Formula; Space group; experiment; Theory; Volume [Å³ per atom]
Ca2Mg intermetallic; #139; -; r²SCAN; 35.4
C14H12N2O4; #2; volume = 9.58 Å³/atom (150 K, diffraction); r²SCAN+rVV10; 9.1
Sr9Bi3N2; P-3m1; -; r²SCAN+rVV10; 31.2
CoPtSbO6; #163; -; r²SCAN+U; 11.1
C12H12CoN10O10S2; #2; volume = 11.17 Å³/atom (293 K, diffraction); r²SCAN+rVV10; 10.5
CaY2Ir2; P4/mbm; -; r²SCAN; 22.8
Zr8Co3Cu intermetallic; #21; -; r²SCAN; 18.6
Ca2CuAl; Amm2; -; r²SCAN; 26.4
Ni5Zn2GeB2; #127; -; r²SCAN; 10.4
scandium iron platinum silicide Sc2FePt3Si4; #115; -; r²SCAN; 15.8
Ag8SiTe6; #31; -; r²SCAN+rVV10; 25.6
neptunium trichloride; #176; volume = 25.36 Å³/atom (diffraction); r²SCAN+U; 26.0
potassium uranium gold antimonide KUAu2Sb2; #164; -; r²SCAN+rVV10; 28.1
HfZrCo intermetallic; #69; -; r²SCAN; 18.3
Cu2ZrTeSe2; C2/m; -; r²SCAN; 22.5
lithium cerium hafnium sulfide Li3Ce3HfS8; #166; -; r²SCAN; 23.1
Li3ClF2; #71; -; r²SCAN; 11.2
rubidium thallium gallium fluoride Rb2TlGaF6; #225; -; r²SCAN; 18.3
Hf5Zn4Al; P4/mmm; -; r²SCAN; 17.8
lithium lutetium phosphide Li3LuP2; #164; -; r²SCAN; 15.4
Mg3RhBi intermetallic; #6; -; r²SCAN; 21.3
NaTeO2Cl; #11; -; r²SCAN; 18.3
thallium bismuth niobium oxide TlBi2NbO6; #146; -; r²SCAN; 17.4
TlCe(SO4)2; #166; -; r²SCAN+U; 14.3